DFT results

GGA-PBEsol predicts that cubic barium metal (Im-3m, No. 229) has a DOS within ~0.2 eV of EF of 1.230 states/eV per atom, a Fermi-surface average of vF of 3.978 10⁵ m/s, an isotropically averaged Drude plasma energy of 3.042 eV and a ρ0λ averaged over transport directions of 22.55 10⁻¹⁶ Ω m².
LDA predicts that tetragonal LaNi2P2 (I4/mmm, No. 139) has a DOS within ~0.2 eV of EF of 0.354 states/eV per atom.
GGA-PBEsol gives BiIn2 (Fm-3m) (on the lattice of AuIn2) (remark: doubtful) a DOS within ~0.2 eV of EF of 0.549 states/eV per atom.
r²SCAN gives cubic CaCd (Pm-3m, No. 221) (with the lattice vectors of SrCd) a DOS within ~0.2 eV of EF of 0.717 states/eV per atom, a Fermi-surface average of vF of 7.140 10⁵ m/s, a VRH shear modulus G of 14.34 GPa, a Young's modulus (Voigt–Reuss–Hill average) of 32.75 GPa, an elastic modulus C11 of 28.59 GPa and an elastic modulus C12 of 8.57 GPa.
revPBE predicts that tetragonal TiAgGa2 (P4/mmm, No. 123) has a DOS within ~0.2 eV of EF of 0.440 states/eV per atom and a Fermi-surface average of vF of 4.855 10⁵ m/s.
GGA-PBEsol gives tetragonal GaAl2AsN4 (I-42m, No. 121) a DOS within ~0.2 eV of EF of 0.122 states/eV per atom.
LDA gives hexagonal close-packed lutecium a DOS within ~0.2 eV of EF of 1.649 states/eV per atom and a Fermi-surface average of vF of 3.016 10⁵ m/s.
r²SCAN predicts that tetragonal TiTaNb2 (P4mm, No. 99) (with the lattice vectors of TiTaMo2) has a DOS within ~0.2 eV of EF of 1.428 states/eV per atom, a Fermi-surface average of vF of 4.233 10⁵ m/s, an isotropically averaged Drude plasma energy of 7.247 eV, a bare in-plane plasma frequency ωp,ab of 7.728 eV, an intraband plasma frequency ωp (E ∥ c) of 6.173 eV and a ρ0λ averaged over transport directions of 4.839 10⁻¹⁶ Ω m².
vdW-DF2 gives δ-Al3Ni2 (P-3m1, No. 164) a DOS within ~0.2 eV of EF of 0.275 states/eV per atom.
LDA gives cubic LaMg3 (Fm-3m, No. 225) a DOS within ~0.2 eV of EF of 0.552 states/eV per atom.
GGA-PBEsol predicts that Nb2CN (P4/mmm) has a DOS within ~0.2 eV of EF of 0.415 states/eV per atom, a Fermi-surface average of vF of 8.342 10⁵ m/s, an isotropically averaged Drude plasma energy of 8.492 eV, a bare in-plane plasma frequency ωp,ab of 8.493 eV, an intraband plasma frequency ωp (E ∥ c) of 8.491 eV and a ρ0λ averaged over transport directions of 5.760 10⁻¹⁶ Ω m².
r²SCAN gives tetragonal SiRuGe (P4/nmm, No. 129) a DOS within ~0.2 eV of EF of 0.273 states/eV per atom, a VRH shear modulus G of 89.88 GPa, a Young's modulus (Voigt–Reuss–Hill average) of 228.1 GPa, an elastic modulus C11 of 263.2 GPa, an elastic modulus C12 of 127.6 GPa and an elastic modulus C13 of 85.05 GPa.
LDA predicts that Be (P63/mmc) (-2.4% uniaxial strain along [0001]) has a DOS within ~0.2 eV of EF of 0.065 states/eV per atom, an isotropically averaged Drude plasma energy of 5.995 eV, a bare in-plane plasma frequency ωp,ab of 6.399 eV, an intraband plasma frequency ωp (E ∥ c) of 5.090 eV, a ρ0λ averaged over transport directions of 17.24 10⁻¹⁶ Ω m² and a (ρλ)_ab of 15.54 10⁻¹⁶ Ω m².
GGA-PBEsol predicts that C49 TiSi2 (Cmcm) has a DOS within ~0.2 eV of EF of 0.263 states/eV per atom, a VRH shear modulus G of 116.6 GPa, a Young's modulus (Voigt–Reuss–Hill average) of 274.2 GPa, a structural energy difference relative to the Fddd form of -2.44 meV per atom, a ν (Hill average) of 0.176 and an aggregate compressional wave velocity VP of 8.463 km s⁻¹. Experiment gives TiSi2 (C49, Cmcm) a Young's modulus of 142 GPa (film, wafer curvature). Experiment gives TiSi2 (Cmcm) a Poisson's ratio of 0.27 (film, substrate curvature and X-ray diffraction). Experiment gives TiSi2 (Fddd) a shear modulus of 116.9 GPa (single crystal, Hill average of Nakamura's measured elastic constants) and a longitudinal speed of sound of 8.629 km/s (single crystal, Hill average of Nakamura's measured single-crystal elastic constants).
GGA-PBEsol predicts that rock-salt ScN (Fm-3m) has a DOS within ~0.2 eV of EF of 0.031 states/eV per atom, a VRH shear modulus G of 166.3 GPa, a Young's modulus (Voigt–Reuss–Hill average) of 396.4 GPa, an elastic modulus C11 of 429.4 GPa, an elastic modulus C12 of 106.4 GPa and an elastic modulus C44 of 169.7 GPa.
r²SCAN predicts that cubic Ir3Si (Pm-3m, No. 221) has a DOS within ~0.2 eV of EF of 0.940 states/eV per atom, a Fermi-surface average of vF of 2.871 10⁵ m/s, an isotropically averaged Drude plasma energy of 4.949 eV and a ρ0λ averaged over transport directions of 8.574 10⁻¹⁶ Ω m².
revPBE predicts that CsS2 (I4/mmm) has a DOS within ~0.2 eV of EF of 1.867 states/eV per atom, a Fermi-surface average of vF of 1.365 10⁵ m/s, an isotropically averaged Drude plasma energy of 1.865 eV, a bare in-plane plasma frequency ωp,ab of 1.298 eV, an intraband plasma frequency ωp (E ∥ c) of 2.659 eV and a ρ0λ averaged over transport directions of 22.07 10⁻¹⁶ Ω m².
RPBE gives rock-salt SiC (Fm-3m) a DOS within ~0.2 eV of EF of 0.164 states/eV per atom, a Fermi-surface average of vF of 5.304 10⁵ m/s and an energy per atom referenced to form 1 in space group P63mc of 758.2 meV per atom.
PW91 predicts that PtCu3 (Pm-3m) (at 12 GPa) (remark: doubtful) has a DOS within ~0.2 eV of EF of 0.431 states/eV per atom and a Fermi-surface average of vF of 5.514 10⁵ m/s.
GGA-PBEsol gives hexagonal HfTaN2 (P-6m2, No. 187) (with the lattice vectors of HfMoN2) a DOS within ~0.2 eV of EF of 0.291 states/eV per atom, a Fermi-surface average of vF of 5.223 10⁵ m/s, an isotropically averaged Drude plasma energy of 4.569 eV, a bare in-plane plasma frequency ωp,ab of 3.814 eV, an intraband plasma frequency ωp (E ∥ c) of 5.789 eV and a ρ0λ averaged over transport directions of 13.23 10⁻¹⁶ Ω m².
WC gives bcc niobium metal (under 6 GPa) a DOS within ~0.2 eV of EF of 1.447 states/eV per atom and a Fermi-surface average of vF of 5.850 10⁵ m/s.
vdW-DF2 gives orthorhombic WMoNSi (Pmm2, No. 25) a DOS within ~0.2 eV of EF of 0.450 states/eV per atom and a Fermi-surface average of vF of 3.420 10⁵ m/s.
LDA gives TiFe (Pm-3m) (on the lattice of TiRe) a DOS within ~0.2 eV of EF of 0.399 states/eV per atom, a Fermi-surface average of vF of 3.027 10⁵ m/s, a VRH shear modulus G of 62.63 GPa, a Young's modulus (Voigt–Reuss–Hill average) of 155.5 GPa, an elastic modulus C11 of 246.7 GPa and an elastic modulus C12 of 27.14 GPa. As measured, unstrained TiFe (B2 (CsCl type), Pm-3m) has a C11 of 310 GPa (ultrasonic resonance and velocity) and a C12 of 86 GPa (ultrasonic resonance and velocity).
r²SCAN gives cubic RhCuAl2 (Fm-3m, No. 225) a DOS within ~0.2 eV of EF of 0.334 states/eV per atom and a Fermi-surface average of vF of 8.881 10⁵ m/s.